Simulation summary

Calculations on cesium aluminate (Fd-3m, #227) (under biaxial strain of +2% in the (001) plane, other dimensions fixed) with PET-OMat-S (machine-learned potential) yield an E(ε) − E(0) of 8.207 meV per atom and an average in-plane stress (tensile positive) of 3.734 GPa.

With PET-OMat-S (machine-learned potential), we obtain for ordered AlP0.2As0.4Sb0.4 (R3m, #160) a ΔE_f of -0.3 eV atom⁻¹.

With PBEsol, we obtain for A-lanthanum(III) oxide (biaxially strained by -3% in the (0001) plane) a min. optical phonon freq. at Γ (imag. as negative) of 103.2 cm⁻¹, an orientationally averaged electronic relative permittivity ε_r,∞ of 4.852, a direction-averaged n(0) of 2.203 and a birefringence n_∥ − n_⊥ relative to the optic axis of -0.049. Experiment gives unstrained La2O3 (P-3m1) an electronic permittivity of 4 (refractive index squared) and a refractive index of 2.03 (at 589 nm, only one index listed).

Calculations on BaMnPb2 (I4/mmm, #139) with PBEsol yield a volume of 31 Å3/atom.

With PET-MAD-S 1.6 (machine-learned potential), we obtain for rock salt scandium mononitride a K_0 of 202 GPa. As measured, it has a bulk modulus of 221 GPa (powder, synchrotron XRD in a diamond anvil cell to 53.9 GPa).

Calculations on ordered CoGe0.5Si0.5 (P2_1, #4) with MACE-MPA-0 (machine-learned potential) yield a volume of 12 Å3/atom.

With r²SCAN, we obtain for FeGa3 (P42/mnm) (-1% biaxial strain in the (001) plane) an E(ε) − E(0) of 2.216 meV per atom and an average in-plane stress (tensile positive) of -2.145 GPa.

Calculations on norsethite BaMgC2O6 (R-3c, #167) with PBE yield a computed minimum direct band gap of 4.499 eV.